β-tin Ge [I41/amd]
functional: PBEsol
volume: 18.3 A^3/atom
experimental value: Ge (Fd-3m): volume 22.64 Å³/atom (298 K, diffraction)

SbPS4 [I-4]
functional: PBEsol
volume: 23.0 A^3/atom
experimental value: SbPS4 (P-1): volume 25.58 Å³/atom (293 K, diffraction)